SiGe2N4 (space group P21/m), (010) surface, 4.5 Å film / PBEsol / electron affinity 5.45 eV
HfTi₃N₄ (space group C2/m, no. 12), (010) slab, 4.6 Å film / r2SCAN (remark: doubtful: it includes the strain energy of another functional's geometry) / surface energy 3.12 J/m²
CoAl (space group R3̄m, no. 166), (101̄0) slab, 6.2 Å film / PBEsol / mean distance to the nearest neighbour 2.405 Å / distance between the film's outermost nuclei 5.087 Å / shortest distance between two atoms 2.393 Å
In₂AlBO₆ (space group R32, no. 155) / MACE-MPA-0 (machine-learned potential) / shear modulus (Hill average) 52.97 GPa / Young's modulus (Hill average) 141.0 GPa / highest zone-centre vibration of the computed cell 1079 cm⁻¹ / Poisson's ratio (Hill average) 0.331 / longitudinal speed of sound in a polycrystal 6.375 km/s / transverse speed of sound in a polycrystal 3.205 km/s
wurtzite AlN (space group P6₃mc, no. 186), (101̄0) slab, 10.8 Å film / HSE06@PBE / calculated smallest direct gap 4.040 eV; vs measured: bulk AlN (wurtzite, P63mc): band gap 6.2 eV (298 K)
cubic GaP, (110) slab, 7.8 Å film / r2SCAN / electron affinity 4.10 eV; vs measured: electron affinity 3.74 eV ((110) face, photoemission ionisation energy less the band gap)
In₂AlSb₃ (space group Cm, no. 8), Ti_In (site 4 of 4), 12.5% Ti / PBEsol / net spin moment of the cell 0.999 μB / largest spin moment on one atom 0.807 μB
Cu₃In₂AlO₆ (space group C2/m, no. 12), Zn_In, 1 in 6 / PBEsol (remark: doubtful) / net spin moment of the cell 1 μB
Ta₂WMoP₄ (space group Amm2, no. 38), Vac_Ta⁰ (site 1 of 2), 24-atom cell, from the pure elements / PBEsol / formation energy 3.53 eV
hexagonal FeSe (space group P63/mmc), (11-20) surface, 3.8 Å film / LDA / work function 5.45 eV; vs measured: FeSe (P4/nmm): work function 5.05 eV (on the (001) face, by laser photoemission, on a cleaved crystal)
HfZr (space group P-6m2), (11-20) surface, 11.1 Å film / PBE / density of states within about 0.2 eV of the Fermi level 0.990 states/eV per atom
Ti₄MoN₅ (space group C2/m, no. 12), S_N (next to 2 Mo and 4 Ti), 1 in 15 / LDA (remark: doubtful: it includes the strain energy of another functional's geometry) / substitution energy 2.81 eV